Calculated properties

Calculations on TlZn [Amm2] with DFT-PBEsol yield a density of states within about 0.4 eV of the Fermi energy of 0.380 states/eV per atom, an isotropically averaged Drude plasma energy of 8.565 eV and a ⟨ρλ⟩ (orientational average) of 9.118 10⁻¹⁶ Ω m².
With RPBE, we obtain for the WC-type vanadium(III) nitride (11-20) surface (film thickness 4.1 Å) (remark: doubtful: it includes the strain energy of another functional's geometry) a γ_surf of 2.97 J/m².
Calculations on a substitutional Ni impurity at the Cu site (NiCu) in pyrite-type copper diselenide (1 of 8 replaced) with DFT-PBEsol yield a density of states within about 0.4 eV of the Fermi energy of 0.554 states/eV per atom.
Calculations on NiTi2 [Fm-3m] with RPBE yield a density of states within about 0.4 eV of the Fermi energy of 1.536 states/eV per atom.
Calculations on sapphire (aluminum(III) oxide) with HSE03 yield a computed Eg of 7.73 eV. In experiments on it, the band gap is 9.0 eV.
Calculations on CsRb5Au2Ge8 [Pmm2] with DFT (r2SCAN) (remark: doubtful: it includes the strain energy of another functional's geometry) yield an enthalpy of formation of -0.32 eV per atom.
Calculations on SnSi3 [Pmma] with DFT-PBEsol yield an enthalpy of formation of 0.09 eV per atom.
Calculations on NaLiTaVO6 [R3] with DFT (r2SCAN) (remark: doubtful: it includes the strain energy of another functional's geometry) yield an enthalpy of formation of -2.61 eV per atom.
Calculations on a substitutional Fe impurity at the Al site (FeAl) (next to 4 Ir, 1 Ni and 3 Ru) in RuIr2NiAl4 [R-3m] (with 3.57% iron) with DFT-PBEsol yield a M_tot per cell of 3.305 μB and a maximum local spin moment of 2.904 μB.
With optB88-vdW, we obtain for the (010) surface of TaNbP2 [Pc] (9.4 Å film) a computed Eg of 0.00 eV.
With PBE+D3(BJ), we obtain for the zinc-blende magnesium selenide (110) surface (film thickness 8.4 Å) an E_vac − E_CBM of 3.49 eV.
With DFT-PBE, we obtain for tetrarooseveltite (bismuth orthoarsenate) a cell parameter a of 5.165 angstrom, a lattice constant c of 11.89 angstrom, a ρ_calc of 7.287 g/cm³, a mean nearest-neighbour (NN) spacing of 1.859 angstrom and a minimum interatomic distance of 1.744 angstrom. In experiments on it, a = 5.08, c = 11.7 Å (tetragonal) and the density is 7.64 g/cm³ (tetrarooseveltite, scheelite type, from X-ray cell).
Calculations on a substitutional Ag impurity at the Cu site (AgCu) (site 2 of 2) in Cu3CdAl8 [Cmmm] (1 of 6 replaced) with MACE-MPA-0 (machine-learned potential) yield a ΔE_sub of 0.51 eV.
With MACE-MPA-0 (machine-learned potential), we obtain for the CrTiZrN3 (010) surface [Imm2] (film thickness 4.4 Å) a γ_surf of 1.27 J/m².
With DFT-PBE, we obtain for the (11-20) surface of MgZnO2 [P3m1] (8.2 Å film) an E_vac − E_CBM of 3.67 eV.
With DFT (r2SCAN), we obtain for a neutral native Sn interstitial (Sn_i) in ordered Si0.5Ge0.25Sn0.25 [R3m] (cell size N_atoms = 52) a density of states within about 0.4 eV of the Fermi energy of 0.102 states/eV per atom.
With DFT (LDA), we obtain for the CuPt-ordered InAs0.5Sb0.5 (11-20) surface [R3m] (film thickness 6.6 Å) a VBM depth below vacuum of 4.92 eV.
With DFT (r2SCAN), we obtain for a substitutional Se impurity at the P site (SeP) (3-fold site) in Au2P3 [C2/m] (1 of 18 replaced) a cell parameter a of 5.908 angstrom, a unit-cell parameter b of 14.47 angstrom, a lattice constant c of 4.785 angstrom, a mean dopant–neighbour distance over the 3 closest atoms of 2.392 angstrom and a lattice volume change on a per-atom basis of 1.565 %.
With WC, we obtain for the (110) surface of Au3CuIn2 [P4mm] (10.0 Å film) a computed Eg of 0.00 eV.
With DFT-PBEsol, we obtain for WMo5 [P2/m] a V/N of 15.4 Å3/atom.
Calculations on the (110) surface of β-brass (CuZn) (film thickness 10.3 Å) with DFT-PBEsol yield an E_vac − EF of 4.78 eV.
Calculations on HfN [P63/mmc] with DFT-PBEsol yield a V/N of 11.3 Å3/atom. In the lab, HfN (Fm-3m) shows a volume of 11.53 Å³/atom (diffraction).
With DFT-PBEsol, we obtain for diindium trioxide [Pbcn] a computed Eg of 0.89 eV. When In2O3 (Ia-3) is measured, the band gap is 2.8 eV (indirect).
Calculations on the gallium(III) antimonide (110) surface (film thickness 8.6 Å) with DFT-PBE (remark: doubtful: it includes the strain energy of another functional's geometry) yield a γ_surf of 0.42 J/m².